Calculated properties

When Tl5AgO2Te (space group P4/mmm) is calculated with MACE-MPA-0 (machine-learned potential), the formation energy per atom is -0.36 eV atom⁻¹.
When Heusler FeCo2Ga is calculated with mBEEF, the magnetic moment per atom is 1.26 μ_B/atom. Experiment gives FeCo2Ga (Fm-3m) a net moment of 1.26 μB/atom.
We ran PET-MAD-S 1.6 (machine-learned potential) on CaVAsO6 (space group P312) and found that its lowest Γ-point phonon frequency excluding acoustic modes (imaginary reported as negative) is -30.70 cm⁻¹.
When BeCd3Te4 (space group I-42m) (+3.38% shear strain between [100] and [001]) is calculated with LDA, the calculated minimum vertical band gap is 0.920 eV.
We ran HSEsol on UCr2 (space group Imma) and found that its calculated energy band gap is 0.00 eV.
We ran MACE-MPA-0 (machine-learned potential) on SrRu2Se6 (space group P-31m) and found that its Voigt–Reuss–Hill shear modulus is 23.06 GPa, its Young's modulus E in the Hill approximation is 61.45 GPa, its stiffness matrix element C11 is 107.8 GPa, its stiffness matrix element C12 is 70.18 GPa, its stiffness matrix element C13 is 34.43 GPa and its stiffness matrix element C33 is 77.72 GPa.
We ran r2SCAN+rVV10 on HfSnO4 (space group I-4m2) and found that its calculated energy band gap is 3.83 eV.
When 2H-MoTe2 (space group P63/mmc) (+6.75% shear strain between [1-100] and [0001]) is calculated with r2SCAN+rVV10, the mean NN distance is 2.716 Å, the shortest Mo–neighbor distance in the first coordination shell is 2.716 Å and the longest Mo bond length in the first coordination shell is 2.725 Å.
We ran r²SCAN on FeRu5Sn6 (space group C2/m) and found that its bulk elastic modulus is 145 GPa.
When In2SnI6 (space group R3) is calculated with SevenNet-0+D3(BJ) (machine-learned potential), the volume per atom is 41.4 Å3/atom.
When Mg2PdAl (space group P4/mmm) (-2.4% uniaxial strain along [100]) is calculated with HSE, the mean density of states in a window of roughly ±0.2 eV centred on EF is 0.276 states/eV per atom and the average band velocity magnitude at EF is 11.21 10⁵ m/s.
We ran GGA-PBEsol on Ti3C (space group Pnma) and found that its mean density of states in a window of roughly ±0.4 eV centred on EF is 0.839 states/eV per atom, its Voigt–Reuss–Hill shear modulus is 91.74 GPa, its Young's modulus E in the Hill approximation is 231.5 GPa, its ν (Hill average) is 0.262, its polycrystalline longitudinal elastic wave velocity vl is 7.548 km s⁻¹ and its transverse acoustic velocity vT in polycrystalline form is 4.289 km s⁻¹.